Calculated properties

formula; space group; experiment; theory; V/N [Å3/atom]
HfZr2Fe2Co7; #5; -; PBEsol; 12.7
Rh6CuAg7; #38; -; MACE-MPA-0 (machine-learned potential); 15.9
HfRhSi; #62; -; SevenNet-l3i5 (machine-learned potential); 15.9
MnPt5P; #123; -; PBEsol; 14.8
Zr2SiGeO8; I-4m2; -; SCAN; 11.4
K2TlAgH4; #44; -; HSE06; 18.8
pyrite-type PbO2; #205; PbO2 (P42/mnm): volume 13.88 Å³/atom (diffraction); r2SCAN; 12.9
Ni3PdCu8Si4; #71; -; PBEsol; 11.4
In3GaAl2P6; #21; -; r2SCAN; 22.9
Ti2RuNiBi2; #122; -; PBEsol; 19.0
Hf3TiN; #221; -; r2SCAN+D3(BJ); 17.3
B4AlP3As2; #44; -; PET-MAD-S 1.6 (machine-learned potential); 14.0